First-principles data

PET-OMat-S+D3(BJ) (machine-learned potential) predicts that AlP (aluminum phosphide) [P4_2/mnm, tetragonal] (under biaxial strain of -1.5% in the (100) plane) has a volume of 20.9 Å³/atom. optPBE-vdW predicts that Br2HK [R-3m, rhombohedral] has a volume of 36.4 Å³/atom. r²SCAN+rVV10 predicts that beta-HfNBr [R-3m] has a volume of 18.2 Å³/atom. When HfNBr (Pmmn) is measured, the volume is 21.12 Å³/atom (diffraction). DFT-LDA predicts that ScZr2Mg [I-4m2] has a volume of 21.0 Å³/atom. DFT-LDA predicts that Pb4SiSn5 [R3m, rhombohedral] has a volume of 33.1 Å³/atom. HSE06 hybrid DFT gives ThCr2Si2-type Co2Si2Sr [I4/mmm, tetragonal] (under biaxial strain of +1% in the (001) plane) a volume of 16.4 Å³/atom. r²SCAN+SOC gives HfV5C3N3 [P3m1] a volume of 9.3 Å³/atom. HSE06 hybrid DFT predicts that AlBaCu2 [R-3m, rhombohedral] has a volume of 23.6 Å³/atom. DFT (PBEsol) predicts that IrLaP [I4_1md, tetragonal] has a volume of 20.1 Å³/atom. mBEEF gives LaNS2Sc2 [P-3m1, trigonal] a volume of 17.6 Å³/atom. optB88-vdW predicts that At6Cs2KRb3 [Cm, monoclinic] has a volume of 54.8 Å³/atom. SCAN+rVV10 predicts that O3PtSi [C2/m, monoclinic] has a volume of 11.9 Å³/atom. r2SCAN meta-GGA predicts that InTlS2 [I4/mcm] has a volume of 26.4 Å³/atom. Experiment gives InTlS2 (P63/mmc) a volume of 23.43 Å³/atom (diffraction). r2SCAN meta-GGA predicts that Ca2BN2Br [R-3m] has a volume of 18.6 Å³/atom. GAM gives PbSSeSn [P2/m, monoclinic] (uniaxial [100] strain of -1.5%) a volume of 29.5 Å³/atom. HSE06 hybrid DFT predicts that SnTe [Pnma] has a volume of 32.0 Å³/atom. Experiment gives SnTe (Fm-3m) a volume of 31.11 Å³/atom (diffraction).